DFT results

We ran MACE-MPA-0 (machine-learned potential) on ordered In0.5Ga0.5P (P3m1, No. 156) (biaxially strained by -0.75% in the (10-10) plane) and found that its volume per atom is 23.6 Å3/atom.
Experimentally, Al2Pt (Fm-3m) has a volume of 17.20 Å³/atom (diffraction). When CaF2-type Al2Pt is calculated with DFT-PBE, the volume per atom is 17.6 Å3/atom.
We ran DFT (r2SCAN) on V2RbO5 (Pmmn, No. 59) and found that its volume per atom is 15.5 Å3/atom.
When K3Cl2I (P-6m2, No. 187) is calculated with MACE-MPA-0 (machine-learned potential), the volume per atom is 36.7 Å3/atom.
When SrPbTi2O6 (Pmm2) (+2.4% biaxial strain in the (100) plane) is calculated with DFT-PBEsol, the volume per atom is 12.5 Å3/atom.
In experiments on unstrained Ni3Fe (Pm-3m), the volume is 11.14 Å³/atom (diffraction). When Ni3Fe (C2/m) (-0.5% biaxial strain in the (001) plane) is calculated with DFT-PBE, the volume per atom is 11.1 Å3/atom.
When InScBN3 (P-3m1, No. 164) is calculated with PET-OMat-S (machine-learned potential), the volume per atom is 13.1 Å3/atom.
When BiP (F-43m, No. 216) is calculated with DFT-PBEsol, the volume per atom is 32.9 Å3/atom.